| formula | symmetry | system | theory | result | observed |
|---|---|---|---|---|---|
| SrSnSe2 | P21/m | - | DD-r2SCANH with spin-orbit coupling | DD-r²SCANH direct–fundamental gap difference Eg,dir − Eg 0.03 eV | - |
| UB6 | Pm-3m, cubic | - | r2SCAN | calculated energy gap 0.0 eV | - |
| CsBiS2O8 | P-3, trigonal | - | derived from HSE06 and from the Bethe-Salpeter equation (on r2SCAN's bands) | photon energy hν of the first singlet exciton (lowest direct HSE06 bandgap minus its binding energy) 4.60 eV | - |
| TiInS2 | R-3m, rhombohedral | - | r2SCAN | volume per atom 21 Å³ per atom | - |
| Cs2Sb2B2O7 | P-3m1, trigonal | - | r2SCAN+rVV10 | E_form -2.1 eV per atom | - |
| MoBa2O4 | I4/mmm, tetragonal | - | r2SCAN | largest atom-resolved magnetic moment 0.91 μ_B; volume magnetization μ0M 0.00 T; magnitude of the spin polarization at the Fermi level 0.0 %; energy gain of the FM state over the most stable alternative spin configuration -58.7 meV per magnetic atom | - |
| IrScC | P213, cubic | - | PBEsol with the coupling to phonons | Sommerfeld coefficient 3.55 mJ/(mol K²) | - |
| TaAgNa2O4 | P2/c, monoclinic | temperature: 300 | Boltzmann equation in PET-MAD, on a structure that the potential relaxed and DFT didn't | relative weight of the Wigner coherence term in κ_lat at 300 K (BTE with an ML interatomic potential) 17 %; Γ_4ph/Γ_total of heat-carrying modes (300 K, BTE, ML potential) 10 %; phonon mean-free-path at a normalised accumulated thermal conductivity of 0.5 at 300 K (Peierls–Boltzmann equation, ML interatomic potential) 7.2 nm | - |
| (H3O)LiSO4 | R3 | - | PBEsol | density ρ 1.68 g cm⁻³ | - |
| Ta2N3 | P-4m2, tetragonal | - | r2SCAN, for the best-conducting or the mean polarisation | ħω at interband Im ε = 1 (best-conducting or mean polarization) 1.52 eV; ħω_p of the lowest plasmon (most conductive polarisation or polarisation average) 1.32 eV | - |
| Cd4CsP3 | P4/mmm, tetragonal | - | r2SCAN | volume per atom 26 Å³ per atom | - |
| InFeRh2 | Fm-3m, cubic | transition: Curie | PBE force theorem, Monte Carlo | Curie temperature TC from force-theorem exchange parameters 520 K | - |
| LiMg2Pt | Fm-3m | - | r2SCAN | total magnetic moment per atom 0.0 μ_B/atom | - |
| PdYGe2 | Immm, orthorhombic | - | r2SCAN | r.m.s. velocity on the Fermi surface 5.31 10⁵ m/s | - |
| CrTlS2 | R-3m, rhombohedral | - | HSE06 | calculated energy gap 0.2 eV | - |
| BiB3S6 | P-6c2, hexagonal | - | HSE06 | calculated energy gap 2.4 eV | - |
| Bi2ClF5 | Cm, monoclinic | - | optB86b-vdW | E_form -2.3 eV per atom | - |
| Sn2SrSe4 | Ama2, orthorhombic | - | HSE06 | calculated energy gap 2.0 eV | - |
| hexagonal La2O2S | - | - | r2SCAN | high-frequency dielectric constant ε∞ 4.87; lowest optical phonon frequency at Γ 103 cm⁻¹; wavenumber of the highest vibrational mode at the Brillouin zone center with TO–LO splitting 521 cm⁻¹ | electronic permittivity = 4.67 |
| LaAlGe | I41md | - | r2SCAN | density ρ 5.60 g cm⁻³; formation energy ΔEcp relative to the most competing phases -65 meV atom⁻¹; cohesive energy 4.60 eV per atom; N(EF) 0.12 per eV per atom | - |
| Hg7Te6I2 | Imm2 | - | HSE06 with spin-orbit coupling | HSE06 band-gap energy (SOC included) 0.93 eV; spin splitting at the top of the valence band with the HSE06 hybrid functional 4 meV; Rashba parameter at the valence band maximum (HSE06) 0.15 eV Å; proportion of spin along one axis at the top of the valence band (HSE06 functional) 92 %; overall single-axis fraction of the VBM spin texture (HSE06) 54 %; HSE06 spin-splitting energy ΔE at the CBM 2 meV | - |
| CsCuF4 | I4/mcm | - | r2SCAN+rVV10 | volume per atom 19 Å³ per atom | - |
| infinite-layer FeSrO2 | - | - | r2SCAN | E_form -2.2 eV per atom | - |
| ZrK2O3 | Cmcm, orthorhombic | - | HSE06 | calculated energy gap 5.1 eV | - |